{"compound": "CoMnN₂", "space_group": "P4̄m2", "system": "1/1 superlattice", "method": "DFT (LDA)", "remark": "doubtful: it includes the strain energy of another functional's geometry", "formation energy [eV/atom]": -0.69}
{"compound": "MgSnO₃ (magnesium metastannate)", "space_group": "Cmcm", "method": "DFT-PBEsol", "volume [Å³/atom]": 10.9}
{"compound": "hexagonal caesium cadmium bromide", "method": "LDA+U", "volume [Å³/atom]": 31.1, "measured": "CsCdBr3 (P63mc): volume 34.87 Å³/atom (293 K, diffraction)"}
{"compound": "TiNbCu4Al2", "space_group": "P4/mmm", "system": "1 + 1 superlattice", "method": "WC", "remark": "doubtful: it includes the strain energy of another functional's geometry", "formation energy [eV/atom]": -0.16}